Formula & Symmetry & Case & Functional & Remark & Result & measured \\
\hline
Ag5 Sn1 & R32 & (10-10) biaxial strain, ε = +1.2% & r2SCAN+D3(BJ)-ATM & - & density of states N(E) averaged over approximately E$_{F}$ ± 0.2 eV 0.263 states/eV per atom; elastic strain energy 1.989 meV per atom; average in-plane normal stress (+ tensile, − compressive) 1.533 GPa & - \\
yttrium indium oxide & Pnma & - & DFT-r2SCAN & - & total (electronic + ionic) dielectric constant 35.3 & YInO3 (P63cm): static permittivity = 10 (295 K, impedance spectroscopy) \\
As3 Cd2 N1 Si2 & C2 & - & DFT-r2SCAN & - & directionally averaged hole effective mass (harmonic mean) 0.592 m0; formation energy referenced to the I-42d phases of CdSiAs$_{2}$ and CdSiN$_{2}$ 104.8 meV per atom & - \\
Au1 Pt3 & P4/mmm & - & BEEF-vdW & - & volume per atom 16.6 Å^3/atom & - \\
Al2 As1 In2 N3 & Pm & - & DFT-r2SCAN & - & average distance d$_{avg}$ from Al to the 3 nearest atoms 1.945 Å & - \\
ordered In$_{0.25}$Al$_{0.75}$N & Pmm2 & - & DFT (LDA) & - & volume per atom 11.3 Å^3/atom & - \\
Ag2 Eu1 Ga1 Ge1 & I4mm & - & DFT-r2SCAN & - & frequency of the lowest Γ-point optical mode (negative values denote imaginary frequencies) 58.88 cm^-1 & - \\
Al1 Mn1 Sn1 & Pnma & (001) biaxial strain, ε = +0.8% & DFT-PBEsol & without LO-TO splitting & highest-frequency Γ mode without LO–TO splitting 376 cm^-1 & - \\
Ag1 P1 S4 Sn1 & Imma & - & HISS+SOC & - & theoretical lowest direct band-gap energy E$_{dir}$ 1.643 eV & - \\
Al3 As6 Ga2 Tl1 & P3m1 & - & PET-OMat-S (machine-learned potential) & - & E$_{f}$ -0.30 eV/atom & - \\
ordered W$_{0.25}$Mo$_{0.75}$Te$_{2}$ & Imm2 & - & r2SCAN+rVV10 & without LO-TO splitting & highest-frequency Γ mode without LO–TO splitting 292 cm^-1 & - \\
S2 Sb2 Se1 & R3m & - & DFT (LDA) & - & directionally averaged hole effective mass (harmonic mean) 0.190 m0 & - \\
C2 Mo2 V1 & R-3m & - & rev-vdW-DF2 & - & E$_{f}$ -0.28 eV/atom & - \\
Pt5 Ru1 & C2/m & - & DFT (LDA) & - & volume per atom 14.5 Å^3/atom & - \\
N6 Zn1 & C2 & +1% uniaxial strain parallel to [100] & PET-MAD-S 1.6 (machine-learned potential) & - & volume per atom 14.4 Å^3/atom & - \\
Al1 Bi1 In4 P4 & Imm2 & - & PET-OMat-S (machine-learned potential) & - & frequency of the lowest Γ-point optical mode (negative values denote imaginary frequencies) 30.05 cm^-1 & - \\